Computed values

## CsW<sub>2</sub>Se<sub>6</sub> (Fd-3m, cubic)
AM05 results
density of states within about 0.4 eV of the Fermi level: 0.621 states/eV per atom

## ScN (Fm-3m, cubic), constrained to the TiN lattice
PBEsol results
bulk modulus: 421 GPa
lab value: ScN (Fm-3m): bulk modulus = 221 GPa (powder, synchrotron XRD in a diamond anvil cell to 53.9 GPa)

## Ti5CN4 (C2/m)
GFN1-xTB (tight binding) results
volume: 9.3 Å³ per atom

## InBSF<sub>4</sub> (F-43m, cubic), constrained to the InBSeF<sub>4</sub> lattice
PBEsol results
remark: doubtful
density of states within about 0.2 eV of the Fermi level: 0.101 states/eV per atom

## ZrSiO<sub>4</sub> (Cmmm, orthorhombic)
PBE results
bulk modulus: 231 GPa
lab value: ZrSiO4 (phase not stated): bulk modulus = 228 GPa

## NbWMo<sub>2</sub>Se<sub>8</sub> (P3m1, trigonal)
PBE+D3(BJ) results
lattice constant a: 3.311 Å
lattice constant c: 25.33 Å
density: 7.600 g/cm³
mean distance to the nearest neighbour: 2.544 Å
shortest distance from Se to its first shell of neighbours: 2.532 Å
longest distance from Se to its first shell of neighbours: 2.572 Å

## CrNiO<sub>3</sub> (R-3, rhombohedral)
PBE+U results
volume: 10.0 Å³ per atom

## GeHf2O6 (C222)
PBE results
volume: 22.1 Å³ per atom

## Si3CGe2 (Cm)
PET-OMat-S (machine-learned potential) results
volume: 17.4 Å³ per atom

## antiperovskite Cr<sub>3</sub>PtN, magnetic moments reversed on every other (111) plane
PBE results
volume: 11.5 Å³ per atom

## Ge<sub>2</sub>Si (I4/mmm, tetragonal)
GFN1-xTB (tight binding) results
remark: doubtful: it relaxed to a cell whose proportions differ from the given one's by over 8%
bulk modulus: 42 GPa

## ZrSi3O8 (P3), at 1.5 GPa
WC results
theoretical smallest direct gap: 5.561 eV

## rhombohedral Ba<sub>2</sub>BiTaO<sub>6</sub>, +2% [0001] uniaxial strain
PBEsol results
mean transverse strain: -0.587 %

## Ga<sub>3</sub>SbAs<sub>2</sub> (P3m1, trigonal)
PBE results
volume: 25.9 Å³ per atom

## Ag<sub>2</sub>CuSn (Pm, monoclinic)
SevenNet-0 (machine-learned potential) results
shear modulus (Hill average): 12.79 GPa
Young's modulus (Hill average): 36.50 GPa
Poisson's ratio (Hill average): 0.427
longitudinal speed of sound in a polycrystal: 3.293 km/s
transverse speed of sound in a polycrystal: 1.175 km/s
elastic Debye temperature: 152.1 K

## TaZrC<sub>2</sub> (R-3m, rhombohedral)
PBE results
lowest optical phonon at the zone centre (negative if imaginary): 145.3 cm⁻¹